1. ordered Si0.5Sn0.5 (No. 156), -1.2% biaxial strain in the (10-10) plane: HISS average DOS within approximately ±0.2 eV of the Fermi level 0.085 states/eV per atom
2. Ag-Ni compound AgNi5 (No. 47), on the lattice of AgCu5: HSEsol calculated bandgap 0.00 eV
3. HfZr2Se3Te3 (P31m): r2SCAN (remark: doubtful: it includes the strain energy of another functional's geometry) E_mix (ref. ZrSeTe and HfSeTe, both P3m1) -0.054 meV/atom
4. KScO2 (P63/mmc): HSE06 calculated lowest direct band-gap energy E_dir 6.040 eV
5. Ti-Au compound TiAu2 (No. 139), +2.4% uniaxial strain along [100]: MS1 average DOS within approximately ±0.2 eV of the Fermi level 0.411 states/eV per atom, mean magnitude of the group velocity on the Fermi surface 3.185 10⁵ m/s, spin polarization around the Fermi energy 41.45 %, largest on-site spin moment 0.377 μB, strain energy per atom -2.059 meV/atom, uniaxial stress σ (positive in tension) -1.178 GPa
6. CaYC4 (calcium yttrium carbide) (No. 65), +3% uniaxial strain along [001]: r2SCAN min. optical phonon freq. at Γ (imag. as negative) 97.84 cm-1
7. YLuH4S4Cl2 (No. 6): r²SCAN+rVV10 (remark: doubtful) harmonic mean of the directional hole effective masses 0.876 m0
8. ordered Mg0.5Cd0.25Zn0.25O (No. 115), at 2 GPa: vdW-DF3-opt2 cell volume per atom 12.8 Å³/atom
9. W-Pd-Ag compound WPd2Ag (No. 123): PBEsol bulk modulus 198 GPa
10. P2Te5 (No. 43): LDA formation energy 0.28 eV/atom
11. TaMoW2 (P2/m): r²SCAN+SOC formation energy -0.08 eV/atom
12. Ag2HgSnS2Se2 (No. 42), -2.4% biaxial strain in the (001) plane: PBEsol min. optical phonon freq. at Γ (imag. as negative) 18.74 cm-1
13. Au2LiZn4 (R-3m): PBEsol elastic stiffness constant C33 134.6 GPa, elastic stiffness constant C44 10.96 GPa, Poisson's ratio (Voigt–Reuss–Hill average) 0.411, polycrystalline P-wave velocity 3.475 km/s, transverse sound velocity vt of the polycrystalline aggregate 1.353 km/s, elastic-constant Debye temperature TD 182.0 K
14. luzonite Cu3AsS4: LDA (remark: without LO-TO splitting) ω_max(Γ) 344 cm-1
15. Nb3CoAl3Ge2 (niobium cobalt aluminum germanide) (No. 189): WC calculated bandgap 0.00 eV
16. ordered In1.25Ga0.25Al0.5O3 (No. 1), +2% biaxial strain in the (100) plane: PBEsol calculated bandgap 1.62 eV
17. Ta-Ni-Al compound Ta2NiAl3 (No. 166): MACE-MPA-0 (machine-learned potential) Voigt–Reuss–Hill shear modulus 113.2 GPa, polycrystalline Young's modulus (Hill) 282.8 GPa, elastic stiffness constant C11 342.9 GPa, elastic stiffness constant C12 115.6 GPa, elastic stiffness constant C13 106.7 GPa, elastic stiffness constant C33 350.4 GPa
18. Hf2Ti2As (P-3m1): r2SCAN min. optical phonon freq. at Γ (imag. as negative) 78.28 cm-1
19. ordered ZrSi0.5Ge0.5O4 (No. 119): r²SCANh calculated lowest direct band-gap energy E_dir 6.417 eV
20. BaSbO3 (No. 148): LDA cell volume per atom 14.7 Å³/atom
21. CoSn2 (cobalt distannide) (No. 140), +1.5% uniaxial strain along [110]: r2SCAN average DOS within approximately ±0.2 eV of the Fermi level 0.447 states/eV per atom, strain energy per atom 2.294 meV/atom, uniaxial stress σ (positive in tension) 2.717 GPa
22. GeSi2 (No. 74), -1% uniaxial strain along [010]: revTPSS strain energy per atom 1.005 meV/atom, uniaxial stress σ (positive in tension) -1.516 GPa
23. tetragonal silicon(IV) sulfide: LDA elastic stiffness constant C33 54.52 GPa, elastic stiffness constant C44 37.79 GPa, Poisson's ratio (Voigt–Reuss–Hill average) 0.233, polycrystalline P-wave velocity 4.841 km/s, transverse sound velocity vt of the polycrystalline aggregate 2.857 km/s, elastic-constant Debye temperature TD 342.9 K
24. CdHfN2 (cadmium hafnium nitride) (No. 166): PET-OMat-S (machine-learned potential) min. optical phonon freq. at Γ (imag. as negative) 54.77 cm-1
25. ordered In0.5Ga1.5PBi (No. 115): PBEsol formation energy -0.04 eV/atom
26. ZrSiC2 (No. 160): SevenNet-0 (machine-learned potential) (remark: doubtful: the cell is unstable against strain in DFT) bulk modulus 175 GPa
27. V-Fe compound V2Fe (No. 164), at 7.5 GPa: r2SCAN min. optical phonon freq. at Γ (imag. as negative) 259.4 cm-1
28. BaAuH3 (R3m): r²SCAN+rVV10 cell volume per atom 15.9 Å³/atom
29. BN (boron nitride) (No. 42), at 2 GPa: GW (G₀W₀@HSE06) calculated lowest direct band-gap energy E_dir 6.854 eV; vs measured: BN (hexagonal (h-BN), P63/mmc): smallest direct gap 6.4 eV (film, 300 K, photocurrent spectroscopy)
30. Ti-Mn compound Ti3Mn (No. 71), at 1.5 GPa: r²SCAN+rVV10 average DOS within approximately ±0.2 eV of the Fermi level 0.715 states/eV per atom, mean magnitude of the group velocity on the Fermi surface 3.101 10⁵ m/s
31. SiC (Imm2), +0.8% biaxial strain in the (100) plane: r2SCAN (remark: without LO-TO splitting) ω_max(Γ) 898 cm-1; vs measured: unstrained SiC (3-layer polytype, F-43m): highest zone-centre phonon 795 cm⁻¹ (Raman)
32. HfW2TiO8 (Cmmm): PET-OMAD-S (machine-learned potential) Voigt–Reuss–Hill shear modulus 105.0 GPa, polycrystalline Young's modulus (Hill) 276.1 GPa, Poisson's ratio (Voigt–Reuss–Hill average) 0.315, polycrystalline P-wave velocity 6.617 km/s, transverse sound velocity vt of the polycrystalline aggregate 3.441 km/s, elastic-constant Debye temperature TD 511.4 K